Simulation summary

## magnesium germanium nitride (P3m1), (11-20) facet, d_slab = 12.8 Å
DFT (r2SCAN) results
surface energy per unit area: 1.2 J/m²

## Ge7SnSi2 (Imm2)
PW91 results
remark: doubtful: it includes the strain energy of another functional's geometry
excess enthalpy over a mechanical mixture of Cm Ge7Si3 and Cm Ge7Sn3: 21.97 meV per atom

## BiSbSeTe2 (P2/m)
PBE+D3(BJ) results
volume per atom: 31 Å3/atom

## AuSn2 (Fm-3m), V_Sn^×, 24-atom simulation cell, Sn-rich chemical potentials
PET-MAD-S 1.6 (machine-learned potential) results
formation enthalpy: 0.4 eV

## BiSb3S2Te4 (Cm), (010) surface, 4.2 Å film
DFT (LDA) results
EA: 3.9 eV

## GaAl5N6 (P31m), Ga_N^× (site 1 of 3), 36-atom supercell, referenced to the pure elements
DFT (PBE) results
formation enthalpy: 9.8 eV

## NbMoAl10 (P312), Ga_Al (site 4 of 5), 1-in-30 replacement
DFT (PBE) results
lattice parameter along the a axis: 4.957 Å
c lattice constant: 8.980 Å
average of the 12 shortest interatomic distances from the doping site: 2.825 Å
change in average atomic volume: 0.154 %

## WMoS4 (P-3m1), neutral Mo-on-W antisite, 48-atom cell
PBE+D3(BJ) results
calculated largest energy gap near the Fermi level: 0.793 eV
calculated ε(lowest unoccupied) − ε(highest occupied): 0.793 eV
experiment: undoped WMoS4 (alloy, P63/mmc): band gap = 1.4 eV (photoluminescence at ambient conditions)